Calculated properties

Compound; Symmetry; Case; Method; Cell volume per atom [Å³ per atom]; experiment
Cr6O; P-31m; -; r2SCAN+rVV10; 11; -
zinc silicate (Zn2SiO4); I-42m, #121; +0.5% uniaxial deformation along [001]; PBEsol; 12; unstrained Zn2SiO4 (R-3): volume = 12.42 Å³/atom (diffraction)
Hf4GeSi; I422, #97; -; HSE06; 19; -
L21 MnCo2Si; -; (001) in-plane biaxial strain of +1%; PBEsol; 11; unstrained MnCo2Si (Fm-3m): volume = 11.09 Å³/atom (diffraction)
indium aluminum phosphide InAlP2; P3m1, #156; -0.75% uniaxial deformation along [0001]; GFN1-xTB (tight binding); 24; -
indium gallium arsenide InGa2As3; C2/m, #12; -; PBEsol; 25; -
AlB2-type yttrium disilicide; -; +3.6% uniaxial deformation along [1-100]; r2SCAN; 19; unstrained YSi2 (P6/mmm): volume = 17.71 Å³/atom (diffraction)
hafnium aluminum carbide HfAlC2; P4/mmm, #123; -2.4% uniaxial deformation along [001]; MS0; 11; -